First-principles data

DFT (PBEsol) predicts that BaZn2Bi2 [I4/mmm] has a frequency of the lowest Γ-point optical mode (negative values denote imaginary frequencies) of 60.16 cm⁻¹.
r2SCAN meta-GGA gives tetragonal Nb1 Ru3 V1 W1 [#99] (-0.8% isotropic strain within the (001) plane) a (001) out-of-plane strain of 0.921 %.
PET-MAD-S 1.6 (machine-learned potential) predicts that monoclinic Bi1 O2 [#15] has an atomic volume of 14.2 Å³ per atom. In experiments on it, the volume is 13.98 Å³/atom (diffraction).
HSE06 hybrid DFT predicts that rhombohedral S7 Se1 Sn3 Ti1 [#160] (-2% [0001] uniaxial strain) has an a of 7.472 Å, a c-axis length of 17.06 Å, a crystal density of 4.272 g/cm3, a ⟨d_NN⟩ of 2.503 Å, a minimum first-shell distance around Sn of 2.559 Å and a maximum distance from Sn to its first-shell neighbors of 2.674 Å.